Computed values

SnGeSi2O8 in P2/m
functional: r2SCAN
hole mass (harmonic mean over directions): 1.377 m_e

ZrAs2 in Pnma
functional: PBEsol
volume: 19 Å³/atom
experiment: volume 18.87 Å³/atom (diffraction)

tungsten titanium rhenium sulfide WTi2ReS8 in P3m1
functional: rev-vdW-DF2
remark: doubtful: it includes the strain energy of another functional's geometry
formation energy: -1.0 eV/atom

ordered Ge0.5Si0.5C in P3m1, -1% (0001) biaxial strain
functional: LDA
volume: 11 Å³/atom

indium lutetium oxide InLuO3 in R32, lattice fixed to that of GaLuO3
functional: r2SCAN
electron effective mass: 0.33 m_e

yttrium vanadium iron oxide YV3Fe4O12 in C2/m
functional: PBE+U
formation energy: -2.1 eV/atom

GdCu5In intermetallic in Pnma
functional: PBE+U
largest spin moment on one atom: 6.930 μB

PtS (platinous sulfide) in P42/mmc
functional: PBEsol
lattice constant a: 3.474 Å
lattice constant c: 6.068 Å
density: 10.30 g/cm³
mean distance to the nearest neighbour: 2.306 Å
shortest distance from Pt to its first shell of neighbours: 2.306 Å
longest distance from Pt to its first shell of neighbours: 2.306 Å
experiment: a = 3.47, c = 6.11 Å (cooperite, tetragonal), density 10.04 g/cm³ (cooperite, tetragonal)

PdNiGeSi in Pm, +1.5% (001) biaxial strain
functional: PBEsol
density of states within about 0.2 eV of the Fermi level: 0.253 states/eV per atom
energy relative to the unstrained cell: 4.287 meV/atom
mean in-plane stress, positive in tension: 3.413 GPa

B2NP in P3m1
functional: PBEsol
remark: doubtful: the gap is so narrow that the bands may be inverted
electron effective mass: 0.41 m_e

Ba3GeSe4 in Pm-3m
functional: PBEsol
volume: 33 Å³/atom

lithium scandium chloride LiScCl4, 2D slab
functional: r2SCAN
calculated band gap: 3.6 eV

ordered In0.75Ga0.25N in Pm, +3% [001]/[010] shear strain
functional: r2SCAN+D4
calculated smallest direct gap: 0.335 eV

cubic gallium monoarsenide
functional: revTPSS
calculated band gap: 0.6 eV
experiment: band gap 1.4 eV (zincblende)

niobium tin selenide NbSn3Se8 in P-6m2, uniaxial strain ∥ [11-20]: -1.2%
functional: PBE+D3(BJ)
lattice constant c: 23.57 Å
density: 6.434 g/cm³
mean distance to the nearest neighbour: 2.729 Å
shortest distance from Se to its first shell of neighbours: 2.646 Å
longest distance from Se to its first shell of neighbours: 2.779 Å
mean transverse strain: 0.331 %

HfSnTe2Se2 in C2
functional: GLLB-SC
hole mass (harmonic mean over directions): 0.725 m_e

α-lanthanum carbide, uniaxial strain ∥ [001]: +0.8%
functional: WC
remark: without LO-TO splitting
highest zone-center phonon: 1627 cm-1

strontium niobium titanium oxide Sr2NbTiO6 in P4/mmm, at 12 GPa
functional: revTPSS
density of states at the Fermi level: 0.189 states/eV per atom

As2P5I3 in Cm, at 6 GPa
functional: LDA
calculated band gap: 0.0 eV

AuGaO2 in P3m1
functional: PBE
remark: doubtful
density of states within about 0.2 eV of the Fermi level: 0.289 states/eV per atom

lithium tantalum niobium oxide Li2TaNbO6 in R3, at 6 GPa
functional: LDA
remark: doubtful
hole mass (harmonic mean over directions): 3.485 m_e

zirconium tantalum carbide ZrTa2C3 in C2/m
functional: r2SCAN+SOC
remark: doubtful: it includes the strain energy of another functional's geometry
energy relative to the P21/m order: 0.554 meV/atom

Fe7Pt8Ni in Cmmm
functional: LDA
magnetic moment: 1.4 μB/atom

SiC (carborundum) in Pm, lattice fixed to that of GeC
functional: PBE
mean distance to the nearest neighbour: 1.809 Å